Calculated properties

Crystal; Symmetry; Case; Functional; Remark; Result; experimental value
Gd₂O₂Se; No. 164; -; SevenNet-l3i5 (machine-learned potential); -; volume 18.3 Å³ per atom; volume 17.81 Å³/atom (diffraction)
BiSbTe₂Se; No. 160; 2D form, 3-layer slab; r2SCAN+D3(BJ); doubtful; ionization energy 5.63 eV; -
BAlSb₂(112̄0) slab; No. 160; film thickness 4.0 Å; r2SCAN; -; ionization energy 5.38 eV; -
Mo₃TaS₆Se₂; No. 6; -; PBE+D3(BJ); doubtful; density of states within about 0.4 eV of the Fermi level 0.254 states/eV per atom; -
MnGaGe; P4/nmm; Ti substituting for Mn, 12.5% Ti; PBE; -; "density of states within about 0.4 eV of the Fermi level 0.462 states/eV per atom; spin polarisation near the Fermi level 6.80 %; net spin moment of the cell 15.04 μB; largest spin moment on one atom 2.276 μB"; -
In4AlP5; Cm; Ge substituting for P (site 1 of 5), 1 in 15; PBE; -; "lattice constant a 7.180 Å; lattice constant b 4.149 Å; lattice constant c 17.18 Å; mean distance from the doped site to its 4 nearest neighbours 2.603 Å; change in volume per atom 0.823 %"; -
AlPO₄(1 0 0) slab; No. 82; film thickness 5.1 Å; HSE06@PBE; -; calculated smallest direct gap 7.575 eV; -
SnCu₂Ag; No. 11; V_Ag⁰ center, pure-element reservoirs, 32-atom supercell; SevenNet-l3i5 (machine-learned potential); -; formation energy 0.33 eV; -
ordered In₀.₂Ga₀.₈P; No. 44; -; PBE; without LO-TO splitting; highest zone-center phonon 364 cm⁻¹; -
ordered Mg₀.₆Zn₀.₄O(1 0 0) slab; No. 12; film thickness 8.6 Å; LDA; -; ionization energy 4.37 eV; -
MoW₃GeSi₇; No. 25; Ge_W⁰ center (next to 1 Ge and 9 Si), periodic cell with 24 atoms; r2SCAN; -; "mean outward shift of the defect site's first shell of neighbours 0.063 Å; largest shift of a host atom 0.082 Å"; -
PbBr2; Pnma; sheet, 2 layers; LDA; -; cleavage energy 0.12 J/m²; -
Si7C; P-1; B substituting for C, 1 in 4; PET-OMAD-S (machine-learned potential); -; substitution energy -0.80 eV; -
Pt₃TeSSe₄; No. 8; I_Se center (site 1 of 4), 1/12 substitution; r2SCAN+rVV10; -; density of states within about 0.4 eV of the Fermi level 0.279 states/eV per atom; -
YLuO3; P3m1; (11-20) surface, 7.2 Å film; HSE06@PBE; -; calculated band gap 4.35 eV; -
Ni₂PtFe(1 1 0) slab; No. 74; film thickness 8.5 Å; PBEsol; -; magnetic moment 1.16 μB per atom; -
PdNi(112̄0) slab; No. 166; film thickness 7.9 Å; LDA; -; "mean distance to the nearest neighbour 2.463 Å; distance between the film's outermost nuclei 6.649 Å; shortest distance between two atoms 2.378 Å"; -
ordered Sc₀.₆In₀.₄N; No. 139; -; SevenNet-l3i5 (machine-learned potential); -; lowest optical phonon at the zone centre (negative if imaginary) 104.0 cm⁻¹; -
beta-NaS(112̄0) slab; -; film thickness 4.5 Å; HSE06@PBE; -; calculated smallest direct gap 2.898 eV; -
AlGa₂In₂P₅(112̄0) slab; No. 160; film thickness 6.0 Å; r2SCAN; doubtful: it includes the strain energy of another functional's geometry; surface energy 0.85 J/m²; -
MnP-type IrSi; No. 62; -; PET-OMat-S (machine-learned potential); -; formation energy -0.69 eV per atom; formation enthalpy -128.8 kJ/mol, or -0.6675 eV/atom (powder, high-temperature direct synthesis calorimetry)
ordered MoTe₀.₅S₁.₅; No. 8; -; r2SCAN+rVV10; -; calculated smallest direct gap 1.379 eV; -
Pb₃SnPd₈Ge₄; No. 8; -; LDA; -; "mean distance from Sn to its 8 nearest neighbours 2.849 Å; mean distance from Pb to its 8 nearest neighbours 2.907 Å"; -
α-MgCl₂; No. 166; 2D form, 4-layer slab; PET-OMat-S+D3(BJ) (machine-learned potential); -; cleavage energy 0.22 J/m²; -
Al₅CuNi; No. 160; Ni_Cu⁰ center, pure-element reservoirs, 28-atom supercell; MACE-MPA-0 (machine-learned potential); -; formation energy -0.57 eV; -
ZnHg₂SeTe₂(1 0 0) slab; No. 44; film thickness 4.4 Å; PBEsol; -; electron affinity 3.83 eV; -
Na2FeCdAs2; P-4m2; -; PBEsol; -; volume 20.7 Å³ per atom; -
Th₃YP₈; No. 6; As_P center (site 7 of 8), 1/16 substitution; r2SCAN; -; density of states within about 0.4 eV of the Fermi level 0.368 states/eV per atom; -
InSb; Pmmn; (010) surface, 9.1 Å film; LDA; doubtful; surface energy 0.47 J/m²; -
Pt₃Pa; No. 194; Hf_Pa center, 1/6 substitution; r2SCAN; -; "lattice constant a 5.704 Å; lattice constant c 5.019 Å; mean distance from the doped site to its 12 nearest neighbours 2.895 Å; change in volume per atom -1.716 %"; -
ordered AlP₀.₄As₀.₆; No. 160; Pb_Al center (site 3 of 5), 1/15 substitution; PBEsol+D3(BJ); doubtful; "net spin moment of the cell 0.000 μB; largest spin moment on one atom 0.000 μB"; -
TaMoCN; R3m; Ge substituting for C, 1 in 7; PBE; doubtful: it includes the strain energy of another functional's geometry; substitution energy 3.07 eV; -